{"compound": "SnGe₂SeTe₂(112̄0) surface", "space_group": "#156", "system": "4.2 Å thin film", "method": "PBE", "surface energy σ [J m⁻²]": 0.17}
{"compound": "2H delafossite AgAlO₂", "system": "N_O, 1 of 16 replaced", "lab value": "undoped AgAlO2 (Pna21): band gap = 2.95 eV (powder)", "method": "HSE06", "calculated largest energy gap near the Fermi level [eV]": 1.691, "calculated electronic gap between occupied and empty levels [eV]": 0.578, "net spin magnetisation per cell [μB]": 0.999, "maximum spin magnetic moment on a single atom [μB]": 0.236}
{"compound": "Hf₂Mo₂CN(100) surface", "space_group": "#65", "system": "3.5 Å thin film", "method": "PBEsol", "WF [eV]": 4.01}
{"compound": "Ga3PAsSb", "space_group": "P3m1", "system": "(11-20) surface, 4.1 Å film", "method": "BLYP", "IP [eV]": 4.74}
{"compound": "delta-MoN", "space_group": "#186", "method": "revPBE", "DOS within ~0.4 eV of EF [states/eV per atom]": 0.403}
{"compound": "AgPS₃(110) surface", "space_group": "#12", "system": "5.7 Å thin film", "method": "PBE", "EA [eV]": 4.18}
{"compound": "TiO₂(001) surface", "space_group": "#62", "system": "18.0 Å thin film", "lab value": "TiO2 (rutile, P42/mnm): mean surface energy = 2.2 J/m² (anhydrous surface)", "method": "r2SCAN", "surface energy σ [J m⁻²]": 0.85}
{"compound": "BaHfO₂S", "space_group": "#99", "system": "neutral Hfᵢ, 30 atoms per supercell, pure elements as reference", "method": "PBEsol", "remark": "doubtful", "defect formation energy [eV]": 2.72}